formula  space group  case  functional  cell volume per atom [A^3/atom]  measured
AlRuNb$_4$C$_2$  P$\bar{6}$m2  -  hybrid DFT (HSE06)  14.0  -
MgVO2  C2/m  +2% uniaxial strain along [100]  MACE-MPA-0+D3(BJ) (machine-learned potential)  10.4  -
In$_5$P$_3$S$_3$  Pmm2  -  DFT (r2SCAN)  26.8  -
Li$_2$Sr$_2$SSeF$_2$  P4mm  -  SevenNet-l3i5 (machine-learned potential)  18.7  -
Ga$_2$CuCo  I$\bar{4}$m2  -  DFT (r2SCAN)  12.3  -
ordered Cd$_{0.2}$Zn$_{0.8}$Se  R3m  -  PET-MAD-S 1.6 (machine-learned potential)  23.9  -
K2NiF4-type RuBa$_2$O$_4$  -  -  SevenNet-l3i5 (machine-learned potential)  15.9  -
CdTe (cadmium telluride)  Cmc2$_1$  -  DFT (r2SCAN)  35.3  CdTe (F-43m): volume 34.01 Å³/atom (diffraction)